Simulation summary

crystal & space group & system & theory & result & experiment \\
\hline
Li4Sr4Bi3Sb & I4mm & -0.75% [100] uniaxial strain & PBEsol & calculated smallest direct gap 0.611 eV & - \\
In6WO12 & R-3 & - & evGW0@PBEsol & calculated smallest direct gap 3.373 eV & - \\
InAl5As3P3 & P3m1 & under 3 GPa pressure & HSE06 & calculated smallest direct gap 2.137 eV & - \\
Tl3SbBr6 & Fm-3m & in the unit cell of Cs3SbBr6 & WC & calculated smallest direct gap 1.216 eV & - \\
β-indium monoselenide & - & - & B1WC & calculated smallest direct gap 1.266 eV & band gap = 1.28 eV \\
BaP2O4H4 & Ccce & - & HSE06+D3(BJ) & calculated smallest direct gap 6.736 eV; hole mass (harmonic mean over directions) 1.474 m_e & - \\
MgYNO & Pca2_1 & - & DSH & calculated smallest direct gap 2.299 eV & - \\
C2H4FNS & P-1 & - & HSE06+D3(BJ) & calculated smallest direct gap 4.129 eV & - \\